Simulation summary

[SevenNet-l3i5 (machine-learned potential)] chalcopyrite CuGaSe2 (space group I-42d): volume = 22.6 Å³ per atom [experiment: volume 21.76 Å³/atom (293 K, diffraction)]
[r2SCAN] YSc2N3 (space group No. 164): mean electron mass = 0.22 electron masses
[SCAN] SnSeTe (space group P3m1): density of states within about 0.2 eV of the Fermi level = 0.504 states/eV per atom, mean Fermi velocity = 7.332 10⁵ m/s
[GLLB-SC] HfSnS4 (space group No. 164), under 0.5 GPa: hole mass (harmonic mean over directions) = 0.749 m_e
[PBEsol] perovskite-type RbNbO3 (space group Amm2): volume = 13.4 Å³ per atom [experiment: volume 13.63 Å³/atom (300 K, diffraction)]
[PET-MAD-S 1.6 (machine-learned potential)] ZnLa2P2Te (space group No. 187), +1.5% equibiaxial strain in (0001), other strain components zero: lowest optical phonon at the zone centre (negative if imaginary) = 30.70 cm⁻¹
[PBE+D3(BJ)] InLiH2F2 (space group R3m), on the lattice of YLiH2F2: mean distance to the nearest neighbour = 2.005 Å, mean distance from the In site to its 8 nearest neighbours = 2.191 Å
[rev-vdW-DF2] CsLi2Cl3 (space group No. 63): energy of formation = -2.06 eV per atom
[PBEsol] cubic Laves phase MgZn2: density = 5.390 g/cm³, mean distance to the nearest neighbour = 2.713 Å, lattice constant a = 7.257 Å, mean distance from the Mg site to its 16 nearest neighbours = 3.042 Å [experiment: MgZn2 (η', distorted Ni2In (B8_2) type, P21/m): density 4.34 g/cm³ (density from lattice constants, precipitate in Al-Zn-Mg alloy, electron diffraction)]
[RPBE] BaPbTeSe (space group No. 160), +1% uniaxial deformation along [0001]: calculated band gap = 1.71 eV
[PBE+D4] rock salt LiCl, +2% equibiaxial strain in (001), other strain components zero: calculated band gap = 6.22 eV [experiment: unstrained LiCl (Fm-3m): optical gap 8.6 eV (lowest absorption peak)]
[rev-vdW-DF2] WSnTe4 (space group No. 31): energy of formation = 0.01 eV per atom
[r2SCAN] LaCuOSe (space group P4/nmm), on the lattice of LaCuOS: mean distance to the nearest neighbour = 2.403 Å, mean distance from the Se site to its 4 nearest neighbours = 2.462 Å
[PBEsol] YRu2Si2 (space group No. 139), under 4 GPa: change in volume = -2.300 %
[MACE-MPA-0 (machine-learned potential)] Ca3Ti2SnO9 (space group No. 38): volume = 15.4 Å³ per atom
[r2SCAN] CuAl7 (space group No. 12), -3.6% equibiaxial strain in (001), other strain components zero (remark: doubtful): energy relative to the unstrained cell = 32.22 meV/atom